Experiment gives FeNi (tetrataenite, P4/mmm) a density of 8.275 g/cm³ (calculated from cell). When FeNi (Pm-3m) is calculated with DFT (PBEsol), the lattice parameter a is 2.807 Å, the crystal density is 8.604 g cm⁻³, the average nearest-neighbor distance ⟨dNN⟩ is 2.431 Å and the shortest interatomic distance involving Ni is 2.431 Å.
We ran DFT (PBEsol) on Mg2CoSn (P63/mmc) and found that its lattice parameter a is 4.382 Å, its c lattice constant is 8.584 Å, its crystal density is 5.263 g cm⁻³ and its average nearest-neighbor distance ⟨dNN⟩ is 2.663 Å.
Experimentally, unstrained BaAl2O4 (P63) has a density of 3.99 g/cm³. Experimentally, unstrained BaAl2O4 (P6322) has a = 5.224, c = 8.795 Å. We ran HSE06 hybrid DFT on paraelectric BaAl2O4 ((0001) biaxial strain, ε = +1.2%) and found that its lattice parameter a is 5.272 Å, its c lattice constant is 8.844 Å, its crystal density is 3.983 g cm⁻³, its average nearest-neighbor distance ⟨dNN⟩ is 1.914 Å, its min. Al–1NN distance is 1.738 Å and its longest Al–neighbour distance in the first coordination sphere is 1.759 Å.
When NiOF3 (C2/m) is calculated with rVV10, the lattice parameter a is 11.61 Å, the unit-cell edge length b is 3.061 Å, the c lattice constant is 7.063 Å, the crystal density is 3.585 g cm⁻³, the average nearest-neighbor distance ⟨dNN⟩ is 1.762 Å and the lattice parameter β (conventional cell) is 103.5 degrees.
When NpAlGa (P6/mmm) (+2.4% biaxial strain in the (0001) plane) is calculated with DFT (PBEsol), the lattice parameter a is 4.852 Å, the c lattice constant is 10.91 Å, the crystal density is 9.963 g cm⁻³, the average nearest-neighbor distance ⟨dNN⟩ is 2.706 Å, the min. Np–1NN distance is 2.652 Å and the longest Np–neighbour distance in the first coordination sphere is 3.142 Å.
When AgS2TaO7 (Cmcm) is calculated with r2SCAN+D3(BJ), the lattice parameter a is 10.80 Å, the unit-cell edge length b is 7.692 Å, the c lattice constant is 7.167 Å, the crystal density is 5.185 g cm⁻³, the average nearest-neighbor distance ⟨dNN⟩ is 1.687 Å and the min. O–1NN distance is 1.491 Å.
We ran HSE06 hybrid DFT on TlSnSbBr6 (P312) ((0001) biaxial strain, ε = -3.6%) and found that its lattice parameter a is 7.216 Å, its c lattice constant is 7.750 Å, its crystal density is 4.391 g cm⁻³, its average nearest-neighbor distance ⟨dNN⟩ is 2.884 Å, its min. Sb–1NN distance is 2.805 Å and its longest Sb–neighbour distance in the first coordination sphere is 2.805 Å.
Experiment gives unstrained Lu2CCl2 (3-layer polytype, R-3m) a = 3.602, c = 27.16 Å (X-ray diffraction). We ran r2SCAN+D3(BJ) on Lu2CCl2 (R-3m) (under uniaxial strain of -2% in the [1-100] direction) and found that its lattice parameter a is 3.537 Å, its c lattice constant is 27.17 Å, its crystal density is 7.238 g cm⁻³, its average nearest-neighbor distance ⟨dNN⟩ is 2.517 Å, its min. C–1NN distance is 2.406 Å and its longest C–neighbour distance in the first coordination sphere is 2.442 Å.